DFT results

Mo5B6 (space group Cmmm) / DFT-r2SCAN / cell volume per atom: 10 Å3/atom
TiPrGe (space group P4/nmm) / DFT (LDA) / cell volume per atom: 21 Å3/atom; vs experimental value: volume 22.24 Å³/atom (diffraction)
Hg3Tl2Te4 (space group C2/c) / r2SCAN+rVV10 / cell volume per atom: 32 Å3/atom; vs experimental value: volume 31.42 Å³/atom (293 K, diffraction)
wollastonite-type CaGeO3 / DFT-r2SCAN / cell volume per atom: 14 Å3/atom; vs experimental value: volume 14.31 Å³/atom (diffraction)